DFT results

chalcopyrite CdSnP2, based on the r²SCAN-rVV10 crystal structure / HSE06 with spin-orbit coupling / computed smallest direct band-gap energy Eg,dir: 1.19 eV [experiment: band gap 1.17 eV]